[DFT (LDA)] Ni [Fm-3m]: single-crystal elastic constant C12 = 208.1 GPa, single-crystal elastic constant C44 = 156.8 GPa, largest on-site spin moment = 0.541 μB, direction-averaged Drude plasma frequency = 7.261 eV, product of resistivity and electron mean free path, averaged over directions = 3.751 10⁻¹⁶ Ω m², ν_VRH = 0.306; vs experimental value: C12 147.3 GPa (cubic, single crystal, 298 K), C44 118 GPa (fcc, single crystal), ordered moment 0.62 μB (for Ni, neutron scattering), plasma energy 4.9 eV, Poisson's ratio 0.3 (fcc); Ni (Fm-3m): product of resistivity and mean free path 18.3 10⁻¹⁶ Ω m² (film, 295 K, by Fuchs' model, Fuchs-Sondheimer fit of resistivity against thickness)
[DFT-r2SCAN] bcc Fe [Im-3m]: single-crystal elastic constant C12 = 150.7 GPa, single-crystal elastic constant C44 = 98.28 GPa, largest on-site spin moment = 2.736 μB, ν_VRH = 0.331, polycrystalline P-wave velocity = 5.801 km/s, transverse wave speed c_T in a polycrystalline solid = 2.915 km/s; vs experimental value: C12 134.6 GPa (α, bcc, single crystal, 300 K), C44 118 GPa (single crystal, 300 K), ordered moment 2.2 μB (bcc, for Fe, 0 K, neutron diffraction), Poisson's ratio 0.29 (α, 298 K), longitudinal speed of sound 5.96 km/s (bulk (plate) velocity), transverse speed of sound 3.24 km/s (polycrystal, 295 K)
[DFT-r2SCAN] fcc Co: single-crystal elastic constant C12 = 179.2 GPa, single-crystal elastic constant C44 = 171.8 GPa, largest on-site spin moment = 1.964 μB, ν_VRH = 0.282, polycrystalline P-wave velocity = 6.393 km/s, transverse wave speed c_T in a polycrystalline solid = 3.524 km/s; vs experimental value: C12 160 GPa (298 K), C44 92 GPa (298 K), Poisson's ratio 0.337 (β (fcc), 298 K); Co (P63/mmc): transverse speed of sound 3.1 km/s (293 K); Co (cubic close-packed (fcc), nanocrystalline, Fm-3m): ordered moment 1.8 μB (film, 21.6 nm, for Co, 300 K, SQUID magnetometry); Co (hcp, P63/mmc): longitudinal speed of sound 5798 m/s (polycrystal)